When neutral V_N in alpha-gallium nitride (36-atom host supercell) is calculated with DFT-PBE (remark: doubtful), the net magnetic moment of the simulation cell (spin only) is 0.480 μ_B and the max. atomic spin moment ms is 0.040 μ_B.
We ran WC on the TiPdSi (110) surface (F4̄3m) (10.3 Å thick) and found that its conduction band minimum below the vacuum level is 3.74 eV.
We ran HSE06@PBE on the ordered Ga₀.₅Al₀.₅As (110) surface (Pmn2₁) (7.2 Å thick) and found that its theoretical direct band gap is 1.359 eV.
We ran DFT (LDA) on the Ti₄Al₂CN (101̄0) surface (P3̄m1) (7.8 Å thick) (remark: doubtful: it includes the strain energy of another functional's geometry) and found that its surface energy per unit area is 2.95 J/m2.
When 4H-SnS2 (P63mc) is calculated with DFT (LDA), the theoretical electronic band gap is 0.87 eV. As measured, it has a band gap of 2.22 eV (4-layer polytype, optical absorption).
When the zinc germanium nitride (010) surface (P2₁/c) (15.9 Å thick) is calculated with DFT (LDA), the conduction band minimum below the vacuum level is 4.56 eV.
When the CrB-type calcium monosilicide (001) surface (Cmcm) (3.9 Å thick) is calculated with PBE+D3(BJ), the surface energy per unit area is 1.09 J/m2.
When a sheet of r-BN (R3m) (2 layers) is calculated with HSE06@PBE (remark: doubtful), the ionization potential (IP) is 6.55 eV.
We ran DFT-PBE on NbMnP (Pnma) and found that its mean atomic volume is 13.1 Å³/atom.
When Ge₅Si₄C₃ (Cm) is calculated with DFT (LDA), the mean density of states in a window of roughly ±0.4 eV centred on EF is 0.107 states/eV per atom.
When Al3GaSbAs3 (R3m) is calculated with PET-OMat-S (machine-learned potential), the speed of sound (longitudinal, polycrystalline) is 5.123 km s⁻¹, the aggregate shear-wave velocity VS is 2.970 km s⁻¹ and the Debye temperature derived from elastic moduli is 334.8 K.
When the ordered Ga₀.₅Al₀.₅ (101̄0) surface (R3̄m) (8.3 Å thick) is calculated with DFT-PBEsol, the electron work function is 4.15 eV.
We ran DFT-PBEsol on neutral Si_Mg (site 2 of 2) in ordered MgSn₀.₅Si₀.₅O₃ (R3) (40-atom host supercell) and found that its average outward relaxation of the first-neighbor shell around the defect is 0.074 angstrom and its largest displacement magnitude among host-lattice atoms is 0.411 angstrom.
When the Al₅GaN₆ (101̄0) surface (P31m) (4.7 Å thick) is calculated with DFT-PBEsol, the conduction band minimum below the vacuum level is 3.50 eV.
When MnZn (Pm-3m) is calculated with DFT-PBEsol, the ΔEf is 0.10 eV/atom.
We ran DFT-PBEsol on Ni₃Al₅ (C2/m) and found that its length of lattice vector a is 9.320 angstrom, its cell length b is 5.417 angstrom and its lattice constant c is 4.398 angstrom.
When the ordered Hg₀.₅Zn₀.₅Te (112̄0) surface (R3m) (4.5 Å thick) is calculated with revPBE, the ionization potential (IP) is 5.22 eV.
When the GeSiCSn (112̄0) surface (P3m1) (5.6 Å thick) is calculated with DFT-PBE, the electron work function is 4.80 eV.
We ran DFT-PBE on ordered Si₀.₅Sn₀.₂₅Ge₀.₂₅ (P4̄m2) and found that its density ρ is 4.136 g/cm^3, its mean NN distance is 2.497 angstrom, its average distance between Sn and its 4 nearest neighbours is 2.591 angstrom and its average distance between Ge and its 4 nearest neighbours is 2.466 angstrom.
When Co_Si (site 6 of 9) in SnGeCSi₉ (Cm) (dopant: Co, 3.7%) is calculated with DFT-PBEsol, the mean density of states in a window of roughly ±0.4 eV centred on EF is 0.192 states/eV per atom.
When the BiSb₃ (112̄0) surface (R3m) (4.4 Å thick) is calculated with DFT-PBEsol, the mean NN distance is 2.912 angstrom, the extent of the slab's atomic coordinates along the surface normal is 2.541 angstrom and the minimum nearest-neighbour distance is 2.887 angstrom.
When the (110) face of rutile (titanium dioxide) (9.7 Å thick) is calculated with r2SCANh, the conduction band minimum below the vacuum level is 5.68 eV. As measured, TiO2 (rutile, P42/mnm) has an electron affinity of 4 eV (single crystal, derived from Au barrier height, assuming effective mass 9 m0, Au Schottky barrier).
We ran DFT-PBEsol on the (001) surface of orthorhombic NiGe (Pnma) (11.5 Å film) and found that its electron work function is 4.45 eV.
When a (001) film of VW2 (about 13 Å thick ({110} on the underlying cubic axes)) is calculated with DFT-r2SCAN, the mean density of states in a window of roughly ±0.2 eV centred on EF is 0.657 states/eV per atom.